Br3ClF2Rb2 (P4mm) by r2SCAN -> cell volume per atom 29 A^3/atom
Br6GaSc (P312) by r2SCAN+D4 -> cell volume per atom 30 A^3/atom
TiNbO2 (R-3m) by r2SCAN -> cell volume per atom 12 A^3/atom
KLaS2 (P63/mmc) by r2SCAN+rVV10 -> cell volume per atom 29 A^3/atom; vs lab value: KLaS2 (R-3m): volume 28.79 Å³/atom (300 K, diffraction)